We ran DFT (PBEsol) on MgZn4S3Se2 (R3m) (+3.6% uniaxial strain parallel to [1-100]) and found that its computed E_g is 1.3 eV. When MgIr2Sn2 (P-3m1) (under biaxial strain of +0.75% in the (11-20) plane) is calculated with LDA (VWN), the computed E_g is 0.0 eV. We ran hybrid DFT (HSE06) on CdAlBiTe (R3m) and found that its computed E_g is 0.6 eV. We ran DFT (r2SCAN) on EuMnCoP2 (I-4m2) (remark: doubtful: it relaxed to a cell whose proportions differ from the given one's by over 8%) and found that its computed E_g is 0.0 eV. We ran r²SCAN-L on Re3Sn (Pm-3n) and found that its computed E_g is 0.0 eV. We ran hybrid DFT (HSE06) on Zr4PdPtSi4 (C2/m) and found that its computed E_g is 0.0 eV. When YScCuNi (F-43m) (using the YScIrNi cell parameters) is calculated with hybrid DFT (HSE06), the computed E_g is 0.0 eV. We ran evGW0@r²SCAN on Bi2WO6 (Aea2) and found that its computed E_g is 3.7 eV. When In3Ga2P2Sb3 (C2) (under biaxial strain of +0.8% in the (010) plane) is calculated with GW (G0W0 from HSE06), the computed E_g is 0.9 eV. We ran rMS-RPBEl on Sr2Mg3Ga (R-3m) and found that its computed E_g is 0.0 eV. When Au2InGaSe2Te2 (C2) is calculated with B3PW91, the computed E_g is 0.9 eV. We ran r²SCAN+D4 on InGa2N2As (P3m1) (at 5 GPa) and found that its computed E_g is 0.0 eV. When Hg3SeTe2 (I-4m2) (-1.5% uniaxial strain parallel to [100]) is calculated with hybrid DFT (HSE06), the computed E_g is 0.0 eV. When hexagonal Gd2O3 is calculated with PBEsol+D3(BJ)+U, the computed E_g is 3.8 eV. When Gd2O3 (Ia-3) is measured, the band gap is 5.4 eV (at an unstated temperature). We ran HSE12s on TaMoSSe3 (P3m1) and found that its computed E_g is 0.0 eV. When Cd6S5Se (C2/m) is calculated with hybrid DFT (HSE06), the computed E_g is 0.9 eV. We ran r²SCAN+rVV10 on NaMoAl2F6 (Fm-3m) and found that its computed E_g is 1.2 eV. We ran hybrid DFT (HSE06) on V2GaC MAX phase (+3.6% uniaxial strain parallel to [11-20]) and found that its computed E_g is 0.0 eV. When Y2H2O2SeS (Pm) (on the lattice of In2H2O2SeS) is calculated with DD-RSH-CAM, the computed E_g is 4.1 eV. When CuV2O6 (P-1) is calculated with M05, the computed E_g is 3.9 eV. When MgCO3 (P321) (-1% uniaxial strain parallel to [0001]) is calculated with hybrid DFT (HSE06), the computed E_g is 7.0 eV. We ran hybrid DFT (HSE06) on TaNi2Si2 (Fmmm) and found that its computed E_g is 0.0 eV. We ran hybrid DFT (HSE06) on Mg3CuAl3Ge2 (P-62m) and found that its computed E_g is 0.0 eV. When Al3As2Sb (I-4m2) is calculated with DFT (r2SCAN), the computed E_g is 1.5 eV.